Formula & Space group & System & experiment & Theory & Remark & Volume per atom [Å³ per atom] \\
\hline
tetragonal scandium platinum antimonide ScPt$_5$Sb & P4/mmm, No. 123 & uniaxial [100] strain of +2.4% & - & DFT (PBEsol) & - & 17 \\
rhombohedral magnesium indium nitride Mg$_2$InN & R$\bar{3}$m, No. 166 & - & - & hybrid DFT (HSE06) & - & 17 \\
trigonal intermetallic Mg$_6$Pt$_2$Ag & P$\bar{3}$m1, No. 164 & - & - & SCAN+rVV10 & - & 17 \\
CaCu3O4 & Cmmm & -1.5% uniaxial strain along [010] & - & DFT (r2SCAN) & - & 12 \\
HfTaSnS6 & P3m1 & - & - & r2SCAN+D3(BJ) & - & 21 \\
hexagonal intermetallic LaPdPb & P$\bar{6}$m2, No. 187 & - & - & PET-OMAD-S (machine-learned potential) & - & 25 \\
cubic CrO$_3$ (chromium trioxide) & Pm$\bar{3}$m, No. 221 & - & CrO3 (Ama2): volume = 14.71 Å³/atom (diffraction) & r2SCAN-L & not the ground state & 8 \\
orthorhombic intermetallic Zr$_2$ScRh$_3$ & Immm, No. 71 & - & - & DFT (PBEsol) & - & 17 \\
monoclinic ScSbSe$_3$ & P2$_1$/m, No. 11 & ε$_{biax}$ = +1.6% in the (001) plane & - & SevenNet-l3i5+D3(BJ) (machine-learned potential) & - & 26 \\
MnAl2Ge & Cmcm & spins ferromagnetic & - & DFT (PBEsol) & - & 14 \\
ordered AgGaSe0.25S0.25Te1.5 & Pm, no. 6 & - & - & PET-MAD-S 1.6 (machine-learned potential) & - & 24 \\
tetragonal lanthanum manganese germanide LaMnGe & P4/nmm, No. 129 & uniaxial [001] strain of -1% & - & DFT-LDA & - & 20 \\
rhombohedral PtSSe & R$\bar{3}$m, No. 166 & R$\bar{3}$m-ordered, unlike-pair fraction 25% & - & r2SCAN+D3(BJ) & - & 20 \\
tetragonal intermetallic NpCu$_4$Al$_8$ & I4/mmm, No. 139 & ε$_{biax}$ = +4.5% in the (001) plane & - & PET-OMat-S (machine-learned potential) & - & 16 \\
rhombohedral hafnium copper silver sulfide Hf$_3$Cu$_2$AgS$_8$ & R$\bar{3}$m, No. 166 & - & - & PET-OMat-S (machine-learned potential) & - & 20 \\
YCuAlGa & Cmc21 & - & - & DFT (r2SCAN) & - & 18 \\
NaAlSi & P4/nmm & -2% biaxial strain in the (001) plane & unstrained NaAlSi (P4/nmm): volume = 21.03 Å³/atom (diffraction) & PET-OMat-S (machine-learned potential) & - & 20 \\
rhombohedral silver indium fluoride AgIn$_2$F$_7$ & R$\bar{3}$m, No. 166 & - & - & DFT (PBEsol) & - & 13 \\
ScWF6 & Fm-3m & - & - & optB88-vdW & - & 17 \\
ScTlSe2O8 & P-3m1 & - & - & MACE-MPA-0 (machine-learned potential) & - & 19 \\
tetragonal Hg$_2$SSe & I4$_1$/amd, No. 141 & - & - & MACE-MPA-0 (machine-learned potential) & - & 23 \\
rock-salt yttrium monotelluride & - & - & volume = 28.30 Å³/atom (diffraction) & DFT (PBEsol) & - & 28 \\
defect chalcopyrite cadmium aluminum selenide & I$\bar{4}$, No. 82 & ε$_{biax}$ = -0.8% in the (001) plane & unstrained CdAl2Se4 (I-4): volume = 25.20 Å³/atom (diffraction) & SevenNet-0+D3(BJ) (machine-learned potential) & - & 25 \\
cubic potassium tantalum iodide K$_2$TaI$_6$ & Fm$\bar{3}$m, No. 225 & - & - & DFT (r2SCAN) & - & 41 \\